First-principles data

Within PBEsol, the (100) facet of Nb2AlN3 (C2/m, no. 12) (14.0 Å thick film) is found to have a specific surface energy of 2.91 J/m^2. The (110) surface of B2 AgSc (Pm-3m) (12.0 Å film) was studied in PBEsol, where its calculated energy band gap equals 0.00 eV. Within PBE, the point defect As_S in BaSeS (Cc, no. 9) (sublattice concentration 1/8) is found to have a total magnetic moment per cell of 0.999 μ_B and a maximum atom-resolved spin moment of 0.244 μ_B. Within PW91, zinc-blende silicon carbide is found to have a mean atomic volume of 10.5 Å³ per atom. When it is measured, the volume is 10.35 Å³/atom (diffraction). PbCdSnTe3 (P3m1) was studied in PET-MAD-S 1.6 (machine-learned potential), where its G_VRH equals 16.79 GPa, its Young's modulus (Voigt–Reuss–Hill average) equals 44.41 GPa, its single-crystal elastic constant C11 equals 60.85 GPa, its single-crystal elastic constant C12 equals 32.30 GPa, its single-crystal elastic constant C13 equals 31.83 GPa and its single-crystal elastic constant C33 equals 61.89 GPa. HfZr (P-3m1) was studied in PW91, where its calculated energy band gap equals 0.00 eV. A sheet of SnSeTe (P3m1) (1 layer) was studied in LDA (remark: doubtful), where its work function φ equals 5.21 eV. The (101) facet of Li4WO4 (I4/m, no. 87) (11.6 Å thick film) was studied in PBE, where its work function φ equals 2.81 eV. Within LDA, the point defect Mn_Co (site 4 of 8) in TaNb2Co8Ni (Pmm2, no. 25) (doped with 12.5% manganese) is found to have a density of electronic states g(E) within roughly 0.4 eV on either side of the Fermi level of 1.122 states/eV per atom, a spin polarization near the Fermi level of -4.19 % and a maximum atom-resolved spin moment of 1.325 μ_B. Pb2HfZrO6 (Pmm2, no. 25) was studied in PBEsol0, where its calculated energy band gap equals 3.80 eV. Within optB88-vdW, the neutral point defect V_Zr in barium zirconate (I4/mcm, no. 140) (30-atom simulation cell, with respect to the elemental phases) (remark: doubtful: it includes the strain energy of another functional's geometry) is found to have an E_f of 16.77 eV. Within CHGNet 0.3.0 (machine-learned potential), the (010) facet of Ba3P4 (Fdd2, no. 43) (4.6 Å thick film) is found to have a specific surface energy of 0.23 J/m^2. Within PBE, ordered HgTe0.5Se0.5 (P-4m2, no. 115) is found to have a mixing enthalpy with respect to F-43m HgTe and F-43m HgSe of 10.41 meV/atom. The (110) surface of Ru2FeSn (Fm-3m) (8.7 Å film) was studied in PBE (remark: doubtful: it includes the strain energy of another functional's geometry), where its specific surface energy equals 1.73 J/m^2. Within r²SCAN, ordered Mg0.75Hg0.25F2 (P2/m, no. 10) is found to have a mean atomic volume of 12.1 Å³ per atom. The (100) facet of ScInGaN3 (P21/m, no. 11) (11.1 Å thick film) was studied in PET-OMAD-S (machine-learned potential), where its specific surface energy equals 2.56 J/m^2. The (110) facet of sodium chloride (8.1 Å thick film) was studied in PBE+D3(BJ) (remark: doubtful: it includes the strain energy of another functional's geometry), where its specific surface energy equals 0.48 J/m^2. Experimentally, NaCl (Fm-3m) has a surface energy of 0.3 J/m² (single crystal). Within revPBE, BaSrCaReS6 (I-4, no. 82) (remark: doubtful: it includes the strain energy of another functional's geometry) is found to have a ΔHf of -1.13 eV per atom. The (11-20) facet of ordered Sn0.25Si0.75 (R3m, no. 160) (slab thickness 8.1 Å, H-passivated) was studied in MACE-MPA-0 (machine-learned potential), where its surface energy referenced to the bulk and molecular H2 equals 0.070 J/m^2. Na2Mg2SbAs (Pmma, no. 51) was studied in PBEsol, where its lattice constant a equals 6.374 Å, its b-axis length equals 6.350 Å, its lattice parameter c equals 7.384 Å, its volumetric mass density equals 3.236 g cm⁻³, its average nearest-neighbor distance ⟨dNN⟩ equals 2.848 Å and its shortest interatomic distance equals 2.690 Å. MnTiSb2 (P-3m1) was studied in PBE, where its net magnetization equals 0.93 μB per atom. Within PBEsol, the point defect As_Se in cadmium selenide (Cmc21, no. 36) (-0.8% equibiaxial strain parallel to (11-20), As doping level 25%) is found to have a lattice constant a of 4.270 Å, a b-axis length of 7.402 Å, a lattice parameter c of 6.975 Å, an average distance from the dopant site to its 4 nearest neighbors of 2.586 Å and a ΔV_atom/V_atom of -1.498 %. Within PBE, WGeSi (Cmmm, no. 65) is found to have a lattice constant a of 4.653 Å, a b-axis length of 8.074 Å, a lattice parameter c of 4.651 Å, a volumetric mass density of 10.82 g cm⁻³, an average nearest-neighbor distance ⟨dNN⟩ of 2.651 Å and a shortest interatomic distance of 2.604 Å. Within PBE+D4, stage-2 lithiated graphite (LiC12) is found to have a density of electronic states g(E) within roughly 0.4 eV on either side of the Fermi level of 0.127 states/eV per atom. Within PBE, MgBi (P-6m2, no. 187) (ε_biaxial = +1%, strain plane (0001)) is found to have a density of electronic states g(E) within roughly 0.4 eV on either side of the Fermi level of 0.507 states/eV per atom. Rb2KScH6 (Fm-3m) was studied in PBE, where its ΔHf equals -0.28 eV per atom. Within r²SCAN, the (11-20) facet of TiP-type HfAs (5.6 Å thick film) is found to have a density of electronic states g(E) within roughly 0.2 eV on either side of the Fermi level of 0.394 states/eV per atom. Within PBE, the neutral point defect V_Al (site 1 of 3) in ordered Al0.75Ga0.25P (Cm, no. 8) (supercell of 32 atoms) (remark: doubtful: the moment doesn't fit the electron count, so bands are partly filled on this k-mesh) is found to have a total magnetic moment per cell of 1.138 μ_B and a maximum atom-resolved spin moment of 0.123 μ_B. Within PBEsol, the (010) surface of HfTiNbN3 (Imm2) (4.4 Å film) (remark: doubtful) is found to have a density of electronic states g(E) within roughly 0.2 eV on either side of the Fermi level of 0.486 states/eV per atom. Zn5S2Se2Te (Imm2, no. 44) was studied in PBEsol, where its calculated largest eigenvalue gap in the neighborhood of the Fermi level equals 1.083 eV and its calculated energy of the lowest unoccupied state relative to the highest occupied state equals 1.083 eV. The (100) facet of ordered W0.5Mo0.5 (Cmmm, no. 65) (7.9 Å thick film) was studied in PBE (remark: doubtful: it includes the strain energy of another functional's geometry), where its specific surface energy equals 3.89 J/m^2. The neutral point defect V_Ru in ruthenium aluminide (R-3m, no. 166) ((111)-oriented, in-plane biaxial strain of +1%, supercell size 32 atoms) was studied in r²SCAN, where its density of electronic states g(E) within roughly 0.4 eV on either side of the Fermi level equals 0.671 states/eV per atom.